First-principles data

MACE-MPA-0 (machine-learned potential) run on Al₆AsP₂Sb₃ (space group P31m) finished: B_0 = 68 GPa
r²SCAN run on FeCu₄Al₅(101) surface (space group P4/mmm), film thickness 8.6 Å (remark: doubtful: it includes the strain energy of another functional's geometry) finished: surface energy σ = 1.84 J/m²
SCAN run on AlSb (space group F-43m), (110) surface, 11.0 Å film finished: electron affinity (EA) = 4.30 eV; vs experiment: electron affinity 3.65 eV (single crystal, (110) face, photoelectric threshold minus gap)
WC run on LiCoO2 (space group P4/mmm) finished: DOS within ~0.2 eV of E_F = 0.636 states/eV per atom, Fermi-surface average of v_F = 3.130 10⁵ m/s, spin polarization ratio near the Fermi energy = -50.99 %, largest on-site spin moment = 1.914 Bohr magnetons
PBEsol run on HfZr3C4 (space group P4/mmm), Sc substituting for Zr (site 2 of 2), 1 in 12 (remark: doubtful: the k-mesh, or the interpolation on it, may be too coarse) finished: DOS within ~0.4 eV of E_F = 0.168 states/eV per atom
PBEsol run on Ti₃Se₄Te₂ (space group P3̄m1) finished: DOS within ~0.4 eV of E_F = 0.427 states/eV per atom
LDA run on AgNiSn₂(101̄0) surface (space group P3̄m1), film thickness 10.8 Å finished: calculated band gap E_g = 0.00 eV
r²SCAN run on Fe₃Co (space group Immm) finished: calculated band gap E_g = 0.00 eV
PBEsol run on HfSnO₄ (space group Cmmm) finished: calculated largest eigenvalue gap in the neighborhood of the Fermi level = 2.304 eV, calculated HOMO-LUMO gap = 2.304 eV
PBE+D4 run on lithium thiogallate (LiGaS₂) (space group R3m) finished: formation energy = -1.02 eV/atom
PBE run on cubic cobalt diselenide finished: DOS within ~0.4 eV of E_F = 0.584 states/eV per atom, spin polarization ratio near the Fermi energy = 13.06 %, largest on-site spin moment = 0.711 Bohr magnetons
MACE-MPA-0+D3(BJ) (machine-learned potential) run on cesium bromide (CsBr) (space group I4/mmm), neutral interstitial Br, 32-atom supercell at -1.5% equibiaxial strain parallel to (001), Br-rich growth conditions finished: E_form = -0.31 eV
MACE-MPA-0 (machine-learned potential) run on titanium orthosilicate (TiSiO₄) (space group Cmmm) finished: volume per atom = 9.3 Å3/atom
LDA run on orthorhombic germanium selenide, 2D sheet, 4 monolayers finished: ionisation energy = 4.69 eV; vs experiment: GeSe (orthorhombic (GeS-type, Pnma)): ionisation energy 5.47 eV (photoemission)
PBEsol+D3(BJ) run on monoclinic KO₃Cl finished: calculated E_g (direct) = 5.004 eV; vs experiment: band gap 8.0 eV (reflection and photoemission yield spectra)
PBEsol run on Hf₃ZrMn₈ (space group P3m1) (remark: doubtful: the cells may be in different spin or electronic states, so their differences needn't come from the stated change) finished: ΔE_mix vs. P63/mmc ZrMn₂ and P63/mmc HfMn₂ = 0.854 meV per atom
r²SCAN run on Ge₄STe₃ (space group Pm), neutral Ge-on-Te antisite (site 3 of 3), cell size N_atoms = 32 finished: average outward displacement of the defect's nearest neighbors = -0.272 angstrom, maximum change in position of a host atom = 0.593 angstrom
HSE06@PBE run on gallium phosphate (GaPO₄) (space group I4̄), (100) surface, film thickness 7.5 Å finished: calculated band gap E_g = 4.85 eV; vs experiment: bulk GaPO4 (P3121): band gap 7.1 eV
PBE run on In₂PBi(112̄0) surface (space group R3m), film thickness 8.8 Å finished: electron affinity (EA) = 3.74 eV
PW91 run on BaMnO3 (space group P63mc), neutral Mn vacancy, 30-atom cell, from the pure elements (remark: doubtful: it includes the strain energy of another functional's geometry) finished: E_form = 5.06 eV
PBEsol run on CdHgSe₂(112̄0) surface (space group P3m1), film thickness 6.5 Å finished: average nearest-neighbor distance = 2.593 angstrom, slab thickness between the outermost nuclei = 4.671 angstrom, shortest interatomic distance d_min = 2.562 angstrom
r2SCAN+rVV10 run on γ′-tetrairon nitride (space group Pm3̄m) finished: volume per atom = 10.9 Å3/atom; vs experiment: Fe4N (P-43m): volume 10.89 Å³/atom (diffraction)
LDA run on MoSSe (space group P3̄m1), 2D sheet, 3 monolayers (remark: doubtful) finished: ionisation energy = 5.45 eV
PBE+D3(BJ) run on Nb2W2S5Se3 (space group P3m1), V substituting for W (next to 3 S and 3 Se), 25% V (remark: doubtful) finished: total spin moment per cell = 0.916 Bohr magnetons
PET-MAD-S 1.6 (machine-learned potential) run on B2 AlRu finished: isotropic shear modulus μ (Hill approximation) = 107.9 GPa, aggregate Young's modulus Y (VRH) = 274.4 GPa, C11 = 316.9 GPa, C12 = 141.8 GPa, C44 = 124.0 GPa, Poisson's ratio ν_H in the Hill approximation = 0.272; vs experiment: shear modulus 106 GPa (polycrystal, experimental column of Table 8), Young's modulus 267 GPa, Poisson's ratio 0.28 (polycrystal, experimental column of Table 8)
PBEsol run on In₄NP₂As (space group R3m) finished: lowest zone-centre optic mode frequency (negative when imaginary) = 35.84 cm^-1
PBEsol run on CrTiHfN₃(110) surface (space group I4mm), film thickness 6.5 Å finished: surface energy σ = 1.37 J/m²
PET-OMat-S (machine-learned potential) run on Ta₂W₄C₅N (space group Cm) finished: formation energy = -0.30 eV/atom
PET-OMAD-S (machine-learned potential) run on In₃GaN₄ (space group P3m1), Al-on-Ga substitution, on 1 of 4 sublattice sites finished: substitutional energy = -1.56 eV
PBE run on Zn₄Sn₃GeO₁₂ (space group Cm) finished: average distance d_avg from Ge to the 4 nearest atoms = 1.775 angstrom, average distance d_avg from Sn to the 4 nearest atoms = 1.961 angstrom
PBEsol run on HfTi₂N₃(101̄0) surface (space group P3̄m1), film thickness 7.9 Å finished: surface energy σ = 2.91 J/m²
MACE-MPA-0 (machine-learned potential) run on FeBC(101̄0) surface (space group P6₃mc), film thickness 9.4 Å finished: surface energy σ = 1.70 J/m²